Computed values

SevenNet-0 (machine-learned potential) predicts that tetragonal zircon BiVO4 [I41/amd] (+1.2% uniaxial strain along [110]) has a strain energy of 0.244 meV atom⁻¹ and an applied uniaxial stress (σ > 0 for tension) of 0.458 GPa.
DFT-PBEsol gives CuSn8Sb [C222] a volume of 25.9 A^3/atom.
Experiment gives AgTi (P4/mmm) a volume of 17.17 Å³/atom (diffraction). DFT-PBE gives γ-CuTi-type AgTi a volume of 17.5 A^3/atom.
DFT-PBEsol predicts that CoRh [P$\bar{6}$m2] (+1.5% biaxial strain in the (11-20) plane) has an a of 2.643 angstrom, a cell length c of 4.203 angstrom, a crystallographic density D$_{x}$ of 10.70 g/cm3, a mean NN distance of 2.590 angstrom, a shortest Rh–X distance (X in the first shell) of 2.590 angstrom and a distance from rhodium to the furthest atom in its first coordination sphere of 2.643 angstrom.
DFT-PBE predicts that MgZn3O4 [P3m1] (+1.2% biaxial strain in the (0001) plane) has a lowest ω$_{opt}$(Γ) (< 0 if imaginary) of 73.22 cm-1.
revPBE predicts that MgPb2S2Se [Immm] has a formation enthalpy of -0.72 eV atom⁻¹.
PET-MAD-S 1.6 (machine-learned potential) gives In$_{2}$GaSb$_{2}$Bi [Cm] a bulk modulus of 40 GPa.
PBE+D3(BJ) gives Hf2TaS5Se [Cm] an a of 13.21 angstrom, a cell length b of 3.509 angstrom, a cell length c of 8.416 angstrom, a crystallographic density D$_{x}$ of 6.880 g/cm3, a mean NN distance of 2.503 angstrom and an angle between the a and c axes of the conventional cell of 106.0 degrees.
SevenNet-l3i5 (machine-learned potential) predicts that Zn$_{2}$Mg$_{3}$S$_{3}$Se$_{2}$ [R3m] (remark: without LO-TO splitting) has an ω$_{max}$(Γ) of 370 cm-1.
DFT-r2SCAN gives wurtzite gallium monoarsenide (+6.75% shear strain between [11-20] and [1-100]) a mean NN distance of 2.429 angstrom, a shortest As–X distance (X in the first shell) of 2.429 angstrom and a distance from arsenic to the furthest atom in its first coordination sphere of 2.480 angstrom.
SevenNet-l3i5 (machine-learned potential) gives Sn$_{4}$Si$_{3}$C [P3m1] a single-crystal elastic constant C44 of 22.30 GPa, a Poisson's ratio from the Hill-averaged bulk and shear moduli of 0.308, a Vickers hardness (empirical model) of 3.762 GPa, an isotropic aggregate V$_{P}$ of 4.355 km/s, an isotropic aggregate V$_{S}$ of 2.294 km/s and a θ$_{D}$ from elastic constants of 261.0 K.
rSCAN gives cotunnite (lead dichloride) (+2.4% biaxial strain in the (010) plane) a directional harmonic mean hole mass ⟨1/m$_{h}$*⟩⁻¹ of 4.418 mₑ.
DFT-PBE gives a 2D sheet of ReNbS$_{4}$ (+2.4% biaxial strain in its plane) a calculated minimum vertical band gap of 1.343 eV.
DFT-PBEsol gives InSc$_{2}$YN$_{4}$ [Cmme] a volume of 12.3 A^3/atom.
DFT-PBEsol gives PbGeHf$_{2}$O$_{6}$ [P4/mmm] (remark: doubtful) an average electron effective mass of 0.28 mₑ.
DFT-PBEsol predicts that CuPt-ordered In2PAs [R3m] has a volume of 26.6 A^3/atom.